Within PBE, La2PbSnO6 in R-3, no. 148 (+2.4% uniaxial strain along [11-20]) is found to have an E_strained − E_unstrained of 3.580 meV per atom and a uniaxial tensile stress (negative in compression) of 3.058 GPa.

ordered Cd0.5Zn0.5O in P-4m2, no. 115 (+0.5% biaxial strain in the (100) plane) was studied in PBEsol, where its theoretical band gap Eg equals 0.0 eV.

Co3NiCu3Zn in P-6m2, no. 187 (at 6 GPa) was studied in RPBE, where its average DOS within approximately ±0.2 eV of the Fermi level equals 0.791 states/eV per atom, its degree of spin polarisation around EF equals -53.47 % and its largest local spin magnetic moment μ_spin equals 1.509 μ_B.

Sr2FeTaO6 in P4/mmm (+6.75% shear strain between [100] and [001]) was studied in PBEsol, where its average DOS within approximately ±0.2 eV of the Fermi level equals 0.265 states/eV per atom, its degree of spin polarisation around EF equals -42.66 %, its largest local spin magnetic moment μ_spin equals 3.035 μ_B, its E_strained − E_unstrained equals 14.75 meV per atom and its shear stress equals 5.702 GPa.

Within PBEsol, wurtzite MgTe in P63mc (+0.5% biaxial strain in the (0001) plane) is found to have a hole effective mass mh* harmonically averaged over directions of 0.439 m_e.

AgCrS2 in P-3m1, no. 164 was studied in r2SCAN, where its net magnetization equals 0.8 μ_B/atom.

Within r2SCAN, Be in P63/mmc, no. 194 is found to have an average volume per atom of 8 A^3/atom. In the lab, it shows a volume of 8.11 Å³/atom (diffraction).

Mo2S3Se in Pmn21 was studied in LDA (remark: doubtful: it includes the strain energy of another functional's geometry), where its energy difference ΔE with respect to the Pmm2 ordered configuration equals -0.954 meV per atom.

Within r²SCAN+D3(BJ), H12CuSnN2O6 in P-1 (+1.5% biaxial strain in the (100) plane) is found to have a distance from tin to the furthest atom in its first coordination sphere of 2.100 Å and a strain perpendicular to the (100) plane of -0.689 %.

Within PBEsol, GeF2 in P212121, no. 19 is found to have a theoretical density of 3.777 g cm⁻³, an average nearest-neighbor distance of 1.887 Å and an average distance from the Ge site to its 4 nearest neighbors of 2.059 Å. Experiment gives it a density of 3.64 g/cm³ (orthorhombic, 298 K).

Au4InSn in C2, no. 5 (+0.8% biaxial strain in the (001) plane) was studied in PBEsol, where its average DOS within approximately ±0.2 eV of the Fermi level equals 0.319 states/eV per atom, its E_strained − E_unstrained equals 1.184 meV per atom and its avg. in-plane stress (+ = tension) equals 1.153 GPa.

NbW2SnSi5 in Cm, no. 8 was studied in PET-OMat-S (machine-learned potential), where its arithmetic mean of the Voigt and Reuss shear moduli equals 126.5 GPa, its aggregate Young's modulus Y (VRH) equals 307.2 GPa, its polycrystalline Poisson's ratio ν (Hill average) equals 0.215, its longitudinal sound speed in the polycrystalline material equals 6.289 km/s, its S-wave velocity of the polycrystalline material equals 3.790 km/s and its elastic Debye temperature θD equals 505.0 K.